DFT results

Hf2TiS6 (space group R-3); HSE06+D3(BJ); computed bandgap energy: 1.08 eV
ZrTiO4 (space group C2), +3% biaxial strain in the (001) plane, other dimensions held; DD-PBE0; computed bandgap energy: 4.89 eV; vs experiment: unstrained ZrTiO4 (alloy, Pbcn): band gap 3.65 eV (diffuse reflectance at room temperature)
tetragonal ZrGeO<sub>4</sub> (space group I4<sub>1</sub>/a); r2SCAN; computed bandgap energy: 4.59 eV
tetragonal YHfAu<sub>4</sub> (space group P4/mmm); PBEsol; computed bandgap energy: 0.00 eV
monoclinic BaSr<sub>3</sub>Zn<sub>2</sub>As<sub>2</sub>Sb<sub>2</sub> (space group Pm); GW (G0W0 from r2SCAN); computed bandgap energy: 1.03 eV
Sc6RhP2 (space group P-62m); LDA (VWN); computed bandgap energy: 0.00 eV
tetragonal TaIr<sub>2</sub>Cu (space group I4/mmm), -1.6% equibiaxial strain in (001); HSE06; computed bandgap energy: 0.00 eV
TiPd5Sb (space group P4/mmm); SG4; computed bandgap energy: 0.00 eV
CdZn3Se3Te (space group P3m1); B1WC; computed bandgap energy: 0.67 eV
K2Li4LaAcAs4 (space group C2/m); HSEsol+SOC; computed bandgap energy: 1.35 eV
rhombohedral In<sub>2</sub>Ga<sub>3</sub>Sb<sub>5</sub> (space group R3m); HSE06 (remark: doubtful); computed bandgap energy: 0.20 eV; vs experiment: Ga0.6In0.4Sb (alloy, F-43m): band gap 0.4 eV (polycrystal, 300 K, electrical and optical)
tetragonal NaInPbO<sub>4</sub> (space group I-4); r2SCAN; computed bandgap energy: 1.54 eV